First-principles data

SevenNet-0+D3(BJ) (machine-learned potential) predicts that In4TeSe2S (space group No. 156) (remark: without LO-TO splitting) has a highest-frequency Γ mode without LO–TO splitting of 249 cm-1.
PBE+D3(BJ) gives HfSnS2Se2 (space group No. 156) a ΔEf of -0.97 eV per atom.
DFT-PBE predicts that ferroelectric lithium niobate (space group No. 161) (R3c symmetry prior to optimization) (remark: doubtful: it includes the strain energy of another functional's geometry) has a ΔEf of -2.54 eV per atom. Experiment gives it a formation enthalpy of -2.8299 eV/atom (hexagonal, 298 K).
DFT (LDA) predicts that YSi2 (space group P6/mmm) (+3% biaxial strain in the (0001) plane, other dimensions held) (remark: without LO-TO splitting) has a highest-frequency Γ mode without LO–TO splitting of 357 cm-1.
DFT-r2SCAN gives Ga3N2P (space group P3m1) (+2.4% biaxial strain in the (0001) plane) an a-axis length of 3.481 angstrom, a length of lattice vector c of 16.70 angstrom, a density of 5.080 g cm⁻³, a mean nearest-neighbour (NN) spacing of 2.033 angstrom, a minimum distance from N to its nearest neighbors of 1.944 angstrom and a longest center-to-vertex distance in the N coordination polyhedron of 2.089 angstrom.
DFT-HSE06 gives ceria (CeO2) a theoretical direct gap Eg,dir of 3.605 eV. Measurements on CeO2 (Fm-3m) find a smallest direct gap of 3.37 eV (fluorite, powder, diffuse reflectance).
DFT-PBE gives ZrNbRu2Si2 (space group No. 6) (uniaxial strain ∥ [100]: -2%) a longest center-to-vertex distance in the Nb coordination polyhedron of 3.407 angstrom and a mean lateral strain ε_lat of 0.729 %.
DFT (LDA) predicts that NiCu2O4 (space group No. 88) has a volume per atom of 9.0 Å3/atom.